First-principles data

When V4Mn3NaO12 (space group Im-3) is calculated with r2SCAN+U, the mean atomic volume is 10 Å³ per atom. When ZrO2 (P21/c) is measured, the volume is 11.72 Å³/atom (diffraction). We ran DFT (r2SCAN) on ZrO2 (space group C2/c) (spin-paired calculation) and found that its mean atomic volume is 15 Å³ per atom. When Ti4BN2 (space group Cmcm) is calculated with DFT (r2SCAN), the mean atomic volume is 11 Å³ per atom. When Al2(CO3)2(O2) (space group Pbam) is calculated with r2SCAN+rVV10, the mean atomic volume is 12 Å³ per atom. As measured, VO2 (P21/c) has a volume of 9.84 Å³/atom (diffraction). We ran DFT (r2SCAN) on VO2 (space group P21/c) and found that its mean atomic volume is 11 Å³ per atom. We ran optB86b-vdW on Be2PdBr4Cl2 (space group C2/m) and found that its mean atomic volume is 26 Å³ per atom. When VThN3 (space group R3c) is calculated with DFT (r2SCAN), the mean atomic volume is 12 Å³ per atom. In the lab, GeS2 (I-42d) shows a volume of 22.88 Å³/atom (diffraction). We ran r2SCAN+rVV10 on GeS2 (space group Ibam) (spin-paired calculation) and found that its mean atomic volume is 26 Å³ per atom. When Ge3WN4 (space group P63/mmc) is calculated with DFT (r2SCAN), the mean atomic volume is 15 Å³ per atom. When La2BaSe4 (space group I-42d) is calculated with DFT (r2SCAN), the mean atomic volume is 29 Å³ per atom. We ran DFT (r2SCAN) on Ta5C3 (space group P63/mmc) and found that its mean atomic volume is 13 Å³ per atom. We ran DFT (r2SCAN) on Ni2Mn2SiAs (space group Pmc21) and found that its mean atomic volume is 13 Å³ per atom. When MoMn2O6 (space group C2/m) is calculated with r2SCAN+U, the mean atomic volume is 12 Å³ per atom. When CrFeTe5 (space group P21/c) is calculated with r2SCAN+rVV10, the mean atomic volume is 26 Å³ per atom. When Bi6ZnNa (space group Amm2) is calculated with DFT (r2SCAN), the mean atomic volume is 34 Å³ per atom. We ran r2SCAN+rVV10 on Pt2TiSiS6 (space group C2/m) and found that its mean atomic volume is 21 Å³ per atom. We ran DFT (r2SCAN) on Rh6TaSb (space group I4/mmm) and found that its mean atomic volume is 15 Å³ per atom. When FeTcO3 (space group Cc) is calculated with r2SCAN+U, the mean atomic volume is 11 Å³ per atom. When HfV2O5 (space group Cmc21) is calculated with r2SCAN+U, the mean atomic volume is 12 Å³ per atom. We ran DFT (r2SCAN) on ordered Hf0.5Zr1.5C (space group Cmmm) and found that its mean atomic volume is 17 Å³ per atom. We ran r2SCAN+U on Mo2CrInO6 (space group R3) and found that its mean atomic volume is 12 Å³ per atom. When Ga3Y2 (space group Immm) is calculated with DFT (r2SCAN), the mean atomic volume is 22 Å³ per atom. We ran r2SCAN+U+rVV10 on CoHfSnO6 (space group P-1) and found that its mean atomic volume is 11 Å³ per atom. When ZnSr2I6 (space group C2/m) is calculated with DFT (r2SCAN), the mean atomic volume is 45 Å³ per atom.